DFT results

Task: estimate the r²SCAN, from the optical spectrum result for Mg5 Sr1 (P6/mmm, no. 191).
Answer: plasma energy of the free electrons 5.07 eV

Q: What does r²SCAN, from the optical spectrum give for Al1 Fe1 Ge1 (I4mm, no. 107)?
A: The plasma energy of the free electrons is 3.12 eV.

Task: estimate the r²SCAN+rVV10, from the optical spectrum result for S2 Sn1 Ta1 (P63/mmc, no. 194).
Answer: plasma energy of the free electrons 4.34 eV

Q: What does r²SCAN, from the optical spectrum give for Li2 Na2 Nb1 O4 (P2/c, no. 13)?
A: The plasma energy of the free electrons is 2.57 eV.

Q: What does r²SCAN, from the optical spectrum give for Hf1 N1 (P63/mmc, no. 194)?
A: The plasma energy of the free electrons is 2.55 eV.
Experimentally, Hf1 N1 (Fm-3m) has a plasma energy of 8.01 eV (film, 295 K, Drude-Lorentz fit to published optical spectra).

Task: estimate the r²SCAN, from the optical spectrum result for Rh1 Sm2 Sr5 (R-3m, no. 166).
Answer: plasma energy of the free electrons 1.80 eV

Q: What does r²SCAN, from the optical spectrum give for NiAlSi (F-43m)?
A: The plasma energy of the free electrons is 7.38 eV.

Task: estimate the r²SCAN, from the optical spectrum result for C1 Os3 Tc2 (P-6m2, no. 187) (wavelength: 633, thickness: 10).
Answer: plasma energy of the free electrons 6.70 eV

Q: What does r²SCAN, from the optical spectrum give for B2 Mg4 O3 (P-3m1, no. 164)?
A: The plasma energy of the free electrons is 2.38 eV.

Task: estimate the r²SCAN, from the optical spectrum result for Nb3 O8 Sr1 (Amm2, no. 38).
Answer: plasma energy of the free electrons 2.67 eV

Q: What does r²SCAN, from the optical spectrum give for C10H2F3 (Amm2, no. 38)?
A: The plasma energy of the free electrons is 3.37 eV.

Task: estimate the r²SCAN, from the optical spectrum result for N4 Sr1 Ti3 (R-3m, no. 166).
Answer: plasma energy of the free electrons 4.03 eV

Q: What does r²SCAN, from the optical spectrum give for Sb2 Si2 Y5 (Cmce, no. 64)?
A: The plasma energy of the free electrons is 1.95 eV.

Q: What does r²SCAN, from the optical spectrum give for Al2 Mo2 Nb3 Re1 (C2, no. 5)?
A: The plasma energy of the free electrons is 2.57 eV.

Q: What does r²SCAN, from the optical spectrum give for Ce1 N2 Ti1 (Pnma, no. 62) (wavelength: 5000, thickness: 10)?
A: The plasma energy of the free electrons is 2.07 eV.

Task: estimate the r²SCAN, from the optical spectrum result for Zr6AsS4 (C2/m) (wavelength: 633, thickness: 10).
Answer: plasma energy of the free electrons 2.39 eV

Q: What does r²SCAN, from the optical spectrum give for Al5 Si1 Sr1 (P4/mmm, no. 123)?
A: The plasma energy of the free electrons is 6.39 eV.

Task: estimate the r²SCAN, from the optical spectrum result for N7 Sc3 Ti4 (R3, no. 146).
Answer: plasma energy of the free electrons 4.84 eV

Q: What does r²SCAN+D4, from the optical spectrum give for F24 Ge4 Hg9 Sc2 (P-3, no. 147)?
A: The plasma energy of the free electrons is 4.71 eV.

Q: What does r²SCAN, from the optical spectrum give for F1 S1 Sn1 (P213, no. 198)?
A: The plasma energy of the free electrons is 1.15 eV.

Q: What does r²SCAN, from the optical spectrum give for Bi1 O2 (P42/mnm, no. 136)?
A: The plasma energy of the free electrons is 3.63 eV.

Task: estimate the r²SCAN, from the optical spectrum result for Ba1 F1 Te1 (P4/nmm, no. 129).
Answer: plasma energy of the free electrons 5.08 eV

Task: estimate the r²SCAN, from the optical spectrum result for alpha-Pt2Si.
Answer: plasma energy of the free electrons 7.42 eV

Task: estimate the r²SCAN, from the optical spectrum result for Cd1 Pr2 Sn4 (Pnma, no. 62).
Answer: plasma energy of the free electrons 2.54 eV